Computed values

With r²SCAN, we obtain for Co₃Fe₂Hf in P-3m1 a net magnetic moment μ of 1.75 Bohr magnetons per atom. With r2SCAN+rVV10, we obtain for the (011) surface of CsNa2As in Pmmn an E_surf of 0.29 J/m2. Calculations on the Hf₂LiN₃ (0001) surface in P-3m1 with r²SCAN (remark: may be polar) yield an E_surf of 2.08 J/m2. Calculations on AlCsLiNaO₃ in C2/m with PBE0 yield a volume of 15.6 Å3/atom. Calculations on the CuMgZn (100) surface in Imma with r²SCAN yield an E_vac − E_F of 4.09 eV. With r²SCAN, we obtain for AlNbNi₆ in P6₃/mmc a G of 104 GPa and a Young's modulus E of 268 GPa. Calculations on Ga₂MgPt in Cmcm with r²SCAN yield a G of 31 GPa and a Young's modulus E of 86 GPa. With r²SCAN, we obtain for the AlFe₂ (01-11) surface in P-3m1 an E_vac − E_F of 4.67 eV. With r²SCAN, we obtain for the CSi₃Ta₂Zr₃ (11-22) surface in P6₃/mcm an E_vac − E_F of 3.81 eV. Calculations on the La₂NiP (101) surface in Cmcm (no spin) with LDA yield an E_surf of 0.87 J/m2. Calculations on VNF in P4/mmm with r²SCAN yield a G of 144 GPa and a Young's modulus E of 357 GPa. With r2SCAN+rVV10, we obtain for gallium orthophosphate (GaPO₄) in P2₁/c (no spin) a volume of 12.8 Å3/atom. In experiments on GaPO4 (P3121), the volume is 12.60 Å³/atom (173 K, diffraction). Calculations on the B₂O₆S (001) surface in C2 with r2SCAN+rVV10 (remark: may be polar) yield an E_surf of 1.90 J/m2. Calculations on O₉Sr₃W₂ in C2/c with HSE06 yield a HSE06 Fermi surface complexity factor for electrons of 0.9, a m_e* (HSE06, lightest direction) of 1.06 m0, a m_e* (HSE06, heaviest direction) of 2.24 m0, a minimum vertical separation between the two lowest conduction bands near the CBM (HSE06) of 0.00 eV, an assured electron Fermi-surface complexity factor N_v*K* at the HSE06 level of 0.9 and an assured HSE06 electron DOS effective mass of 1.28 m0. Calculations on K2Y2Se3 in R-3m with r2SCAN+rVV10 yield a sliding energy barrier of 0.24 meV/Å² and an interlayer slip barrier (harder-to-shear interface if there are two) of 0.24 meV/Å². Calculations on the GeRh₁₆V₄Zn₁₉ (001) surface in Pm with learned potential, on a structure that it relaxed and DFT didn't yield a H adsorption energy from a machine-learned potential (geometry optimized with that potential, not DFT) of -0.31 eV, a CO adsorption energy E_ads by machine-learned force field (MLFF-optimised geometry, not re-optimised with DFT) of -0.27 eV and an E_ads(H) − E_ads(CO) (ML potential energies and geometry, not DFT-relaxed) of -0.04 eV. Calculations on CaF₄Hg in P4/mmm with r²SCAN yield a r2SCAN high-frequency relative permittivity of 2.70. Calculations on Al₂Ni₅O₈ in C2/m with r2SCAN+U yield a density ρ of 5.65 g cm⁻³ and a formation energy with respect to competing phases of 54 meV atom⁻¹. Calculations on Bi₂HgO₄ in C2/m with r2SCAN+D4 yield a volume of 17.2 Å3/atom. With r²SCAN, we obtain for HfHgS₆Sc₂ in C2/m a density ρ of 4.36 g cm⁻³, a formation energy with respect to competing phases of 27 meV atom⁻¹ and an atomization energy per atom of 4.93 eV atom⁻¹. Calculations on ordered In₀.₅Ga₁.₅O₃ in P-1 with evGW0 from r2SCAN yield a minimum direct band gap (evGW0) of 4.66 eV. As measured, In0.5Ga1.5O3 (alloy, monoclinic beta-Ga2O3 type (dominant), C2/m) has a band gap of 4.55 eV (film). With r2SCAN+U, we obtain for MgO₄Ti₂ in I4₁/a a maximum local magnetic moment of 0.66 μ_B, a μ_0M_s of 0.00 T and a ferromagnetic stabilization energy relative to the lowest competing magnetic order of -10 meV per magnetic atom. Calculations on SbSc₆Se₄ in Cmcm with r²SCAN yield a density ρ of 4.99 g cm⁻³, a formation energy with respect to competing phases of 43 meV atom⁻¹, an atomization energy per atom of 4.88 eV atom⁻¹ and a DOS at the Fermi level of 0.70 per eV per atom. With r²SCAN, we obtain for the LaNiSn₂ (131) surface in Cmcm an adsorption energy of the undissociated CH₄ molecule with the r²SCAN meta-GGA of -0.23 eV.